crystal  symmetry  system  method  remark  computed energy gap [eV]  measured
indium gallium sulfide InGaS3  R3c  -  PBE0  -  2.0  InGaS3 (P61): band gap = 2.73 eV (imaging spectroscopic ellipsometry)
lithium indium nitride Li3InN2  I41/amd  -  LDA  doubtful: the gap is so narrow that the bands may be crossed or inverted  0.1  -
ordered Ga0.125Al0.875N  P4/mmm  -  HSE06@PBE  -  4.1  -
ordered Hf0.75Zr0.25S2  P-3m1  -  HSE  -  1.6  -
cubic antiperovskite Na3OCl  -  ε_biax = +1% in the (111) plane  GW (G0W0@PBEsol)  -  4.0  -
HfSnTe3S  Pm  shear strain of +1.5% between the [010] and [100] directions  r2SCAN+D3(BJ)  -  0.0  -
CdZnSeTe  Pm  ε_biax = +2% in the (001) plane  HSE06@PBE  -  1.3  -
AlBAs2  P-3m1  -  TPSS  -  0.0  -
ZrSiO4  P4/nbm  -  GGA-PBE  -  3.3  ZrSiO4 (I41/amd): band gap = 7.1 eV (estimate from synchrotron-excited luminescence spectra)
Lu2AgTl  Fm-3m  at 6 GPa  rev-vdW-DF2  -  0.0  -
Si3N4  P63/m  at 20 GPa  GGA-PBE  -  4.6  Si3N4 (amorphous) at ambient pressure: band gap = 5.0 eV (stoichiometric)
Mg2Cd2ZnHgTe6  C2  ε_biax = -1% in the (100) plane  r²SCAN  -  1.4  -
hafnium titanium tungsten nitride HfTi2W3N6  P3m1  -  RPBE  -  0.0  -
Ge2SiP3  -  sheet, +1.5% biaxial strain in its plane  HSE06@PBE  -  2.3  -
InBAsSb  R3m  -  LDA  -  0.0  -
ordered Sc0.5In0.5N  P3m1  -  GW (G0W0@PBE)  -  2.1  -
rutile-type SiO2  -  +1.5% uniaxial strain parallel to [100]  GW (G0W0@PBE)  -  7.8  unstrained SiO2 (P42/mnm): optical gap = 8.75 eV (single crystal, 290 K, optical absorption threshold)
K5CsS6  Amm2  -  HSE06@PBE  -  2.6  -
sodium indium sulfide NaInS2  R-3m  -  r2SCAN+rVV10  -  2.3  band gap = 2.3 eV
hafnium zirconium titanium nitride Hf2ZrTi2N5  Cm  -  r²SCAN  -  0.0  -
ordered SnS0.25Se0.75  Pm  under 6 GPa pressure  HSE06@PBE  doubtful: the step to a band edge, which was taken from another method's bands, may not hold here  0.3  SnS0.25Se0.75 (alloy, Pnma) at ambient pressure: band gap = 0.94 eV (300 K)
mercury iodide HgI2  -  2D slab  PW91  -  1.9  -
hexagonal MoTe2  -  under 1 GPa pressure  r2SCAN+rVV10  -  0.8  MoTe2 (2H, P63/mmc) at ambient pressure: band gap = 1.0 eV
Ge2In2O5  P-3m1  -  rSCAN  -  0.5  -